Calculated properties

compound & symmetry & case & lab value & functional & remark & result \\
\hline
tetragonal ZnCaLi$_2$Sb$_2$ & P$\bar{4}$m2 & - & - & DFT (LDA) & doubtful: the result may owe much to the strain of another method's geometry & calculated band gap E$_g$ 0.50 eV \\
LuIr & P63/mmc & +2.4% uniaxial strain along [0001] & unstrained LuIr (Pm-3m): volume 18.50 Å³/atom (diffraction) & AM05 & - & volume 21.2 Å3/atom \\
BaSr2Zn3O6 & C2 & at 3 GPa & - & DFT-PBEsol & without LO-TO splitting & highest Γ-point phonon frequency 649 cm^-1 \\
antifluorite Na$_2$Se & Fm$\bar{3}$m & - & volume 26.31 Å³/atom (diffraction) & PET-OMAD-S (machine-learned potential) & - & volume 26.0 Å3/atom \\
monoclinic AlLuK$_2$O$_4$ & P2/m & - & - & optB88-vdW & - & reciprocal of the direction-averaged inverse hole effective mass 1.380 m0 \\
monoclinic NiIr$_2$La$_2$ & C2/m & - & - & DFT (r2SCAN) & - & N(E) within ~0.4 eV of E$_F$ 0.593 states/eV per atom \\
HgZn2Se3 & Imm2 & - & - & DFT-PBEsol & - & lowest q = 0 optical phonon frequency ν$_{opt}$ (minus sign if imaginary) 33.21 cm^-1; κ$_l$,avg (300 K) 3.067 W m⁻¹ K⁻¹; isotopically pure lattice thermal conductivity κ$_{pure}$ at 300 K, averaged over x, y and z 3.096 W m⁻¹ K⁻¹ \\
cubic PtFe$_4$Cr & F$\bar{4}$3m & - & - & PBEsol+DMFT & - & calculated band gap E$_g$ 0.00 eV \\
Hg2Cd2Se3Te & Pm & +1.5% biaxial strain in the (100) plane & - & SG4 & without LO-TO splitting & highest Γ-point phonon frequency 181 cm^-1 \\
rhombohedral CuAgBa$_2$ & R3m & - & - & MACE-MPA-0 (machine-learned potential) & - & VRH shear modulus G 6.45 GPa; Young's modulus (Voigt–Reuss–Hill average) 16.45 GPa; c$_{11}$ 29.98 GPa; c$_{12}$ 10.56 GPa; c$_{13}$ 4.54 GPa; c$_{33}$ 16.83 GPa \\
orthorhombic SnCdCu$_2$S$_2$Te$_2$ & Fmm2 & under 2 GPa pressure & - & MACE-MPA-0 (machine-learned potential) & without LO-TO splitting & highest Γ-point phonon frequency 287 cm^-1 \\
cubic CuMoTiHf & F$\bar{4}$3m & - & - & AM05 & - & N(E) within ~0.2 eV of E$_F$ 0.750 states/eV per atom; ⟨v$_F$⟩ 3.761 10⁵ m/s \\
monoclinic SiBr$_2$Cl & C2/m & under 1.5 GPa pressure & - & MACE-MPA-0+D3(BJ) (machine-learned potential) & - & lowest q = 0 optical phonon frequency ν$_{opt}$ (minus sign if imaginary) 28.91 cm^-1 \\
tetragonal Al$_6$RhNi$_3$Nb$_2$ & I4mm & under 20 GPa pressure & - & DFT-PBEsol & - & N(E) within ~0.4 eV of E$_F$ 0.435 states/eV per atom \\
monoclinic AgYTe$_2$ & P2/m & - & - & DFT (r2SCAN) & doubtful & κ$_l$,avg (300 K) 0.893 W m⁻¹ K⁻¹; isotopically pure lattice thermal conductivity κ$_{pure}$ at 300 K, averaged over x, y and z 0.894 W m⁻¹ K⁻¹ \\
cubic InMgSrLa & F$\bar{4}$3m & - & - & DFT-PBEsol & - & room-temperature resistivity 53.6 micro-ohm cm \\
tetragonal CuNiAgTa & I$\bar{4}$m2 & lattice parameters set to TaRhNiCu values & - & DFT-PBEsol & - & directionally averaged resistivity–mean free path product 13.02 10⁻¹⁶ Ω m²; basal-plane resistivity scaling figure of merit (ρ$_{0λ}$) 13.36 10⁻¹⁶ Ω m²; product of resistivity and electron mean free path along the c direction 12.39 10⁻¹⁶ Ω m² \\
tetragonal ordered SrS$_{0.2}$Se$_{0.8}$ & I4/mmm & under 1 GPa pressure & - & optB88-vdW & - & volume 29.6 Å3/atom \\
orthorhombic NiPtBa & Imma & - & - & r2SCAN+rVV10 & - & N(E) within ~0.4 eV of E$_F$ 0.514 states/eV per atom \\
RhPtNiAl3 & P4mm & - & - & DFT-PBEsol & - & compression modulus 195 GPa \\
ZnIn2Se4 & P-42m & -1% biaxial strain in the (001) plane & unstrained ZnIn2Se4 (alloy, I-42m): smallest direct gap 1.82 eV & vdW-DF3-opt1 & - & calculated minimum direct band gap 0.848 eV \\
hexagonal Pd$_6$Ge$_2$Si & P$\bar{6}$2m & lattice parameters set to Ni$_6$Ge$_2$Si values & - & DFT-PBEsol & - & mean nearest-neighbour distance 2.344 Å; average Pd-site bond length (first coordination sphere) 2.526 Å \\
rhombohedral AgPdYMg & R3m & lattice parameters set to MgLaPdAg values & - & TM & - & N(E) within ~0.2 eV of E$_F$ 0.640 states/eV per atom; ⟨v$_F$⟩ 5.214 10⁵ m/s \\
rhombohedral Mg$_3$BeS$_2$Se$_2$ & R3m & - & - & SG4 & - & electron band mass 0.22 m0 \\
orthorhombic ordered Fe$_2$Sb$_{0.5}$As$_{0.5}$ & Imma & - & - & DFT (r2SCAN) & - & lattice parameter a 5.569 Å; b-axis length 5.570 Å; cell parameter along the c axis 11.82 Å; ρ 7.614 g cm⁻³; mean nearest-neighbour distance 2.507 Å \\
orthorhombic AlB$_2$P$_2$As & Imm2 & - & - & hybrid DFT (HSE06) & - & calculated minimum direct band gap 1.045 eV \\
trigonal V$_2$SnSrO$_8$ & P$\bar{3}$m1 & - & - & DFT-PBEsol & doubtful & reciprocal of the direction-averaged inverse hole effective mass 1.949 m0 \\
hexagonal Au$_3$YB$_2$ & P6/mmm & - & - & DFT-PBEsol & - & calculated band gap E$_g$ 0.00 eV \\
SrZrN2 & R-3m & - & a = 3.373, c = 17.676 Å (powder X-ray diffraction) & DFT (r2SCAN) & - & lattice parameter a 3.376 Å; cell parameter along the c axis 17.77 Å; ρ 5.875 g cm⁻³; mean nearest-neighbour distance 2.370 Å; average distance between Sr and its 6 nearest neighbours 2.637 Å \\
tetragonal AgSr$_2$LiO$_4$ & P4/mmm & uniaxial [001] strain of +3% & - & rVV10 & - & E(ε) − E(0) 5.847 meV atom⁻¹; σ$_{uniaxial}$ (tensile > 0) 4.332 GPa \\
VPtS3Se & P3m1 & - & - & rVV10 & without LO-TO splitting & highest Γ-point phonon frequency 327 cm^-1 \\
cubic AlLiGe & F$\bar{4}$3m & - & - & DFT-PBEsol & - & compression modulus 60 GPa \\